[GGA-PBEsol] Cu2GaAlO4 (P-3m1), (10-10) in-plane biaxial strain of +3.6% (remark: without LO-TO splitting): highest optical phonon frequency at Γ = 724 1/cm
[GGA-PBEsol] Sn3C5 (P-43m) (remark: without LO-TO splitting): highest optical phonon frequency at Γ = 682 1/cm
[SevenNet-l3i5 (machine-learned potential)] ordered Mg0.75Zn0.25Se (Cm) (remark: without LO-TO splitting): highest optical phonon frequency at Γ = 299 1/cm
[GGA-PBEsol] SiSe2 (P6222) (remark: without LO-TO splitting): highest optical phonon frequency at Γ = 472 1/cm; vs experimental value: SiSe2 (bulk chain structure of edge-sharing tetrahedra, Ibam): highest zone-centre phonon = 515 cm⁻¹ (Raman)
[GGA-PBEsol] Cu2GaInO4 (P-3m1) (remark: without LO-TO splitting): highest optical phonon frequency at Γ = 724 1/cm
[MACE-MPA-0 (machine-learned potential)] KLiTaNbO6 (R3) (remark: without LO-TO splitting): highest optical phonon frequency at Γ = 886 1/cm
[r²SCAN] Li2O (Pn-3m) (remark: without LO-TO splitting): highest optical phonon frequency at Γ = 751 1/cm; vs experimental value: Li2O (antifluorite, Fm-3m): highest zone-centre phonon = 520 cm⁻¹ (powder, Raman spectroscopy)
[EAM (force field)] cubic Laves phase Au2Pb, (001) in-plane biaxial strain of +2% (remark: without LO-TO splitting): highest optical phonon frequency at Γ = 123 1/cm
[MACE-MPA-0 (machine-learned potential)] Fe4Ni (R-3m) (remark: without LO-TO splitting): highest optical phonon frequency at Γ = 231 1/cm
[PET-OMAD-S (machine-learned potential)] LaBe (Pm-3m) (remark: without LO-TO splitting): highest optical phonon frequency at Γ = 292 1/cm
[GGA-PBE] CaF2 (Pmc2_1), [100]–[010] shear strain: +1.12% (remark: without LO-TO splitting): highest optical phonon frequency at Γ = 391 1/cm; vs experimental value: unstrained CaF2 (fluorite, Fm-3m): highest zone-centre phonon = 320 cm⁻¹ (Raman spectroscopy)
[GGA-PBEsol] NaInSe2 (R-3m), +2.4% strain along [1-100], no Poisson relaxation (remark: without LO-TO splitting): highest optical phonon frequency at Γ = 196 1/cm
[GGA-PBEsol] RbAlO2 (Fd-3m) (remark: without LO-TO splitting): highest optical phonon frequency at Γ = 942 1/cm
[PET-OMAD-S+D3(BJ) (machine-learned potential)] Hg5S2Se2Te (I-4m2) (remark: without LO-TO splitting): highest optical phonon frequency at Γ = 258 1/cm
[SevenNet-l3i5 (machine-learned potential)] LaBiAl2O6 (R32) (remark: without LO-TO splitting): highest optical phonon frequency at Γ = 713 1/cm
[Tersoff (force field)] ordered Si0.5Ge0.5 (Pmna), (001) in-plane biaxial strain of -1% (remark: without LO-TO splitting): highest optical phonon frequency at Γ = 525 1/cm; vs experimental value: Si0.5Ge0.5 (diamond-type random alloy, Fd-3m): highest zone-centre phonon = 490 cm⁻¹ (film, 300 K, Raman scattering)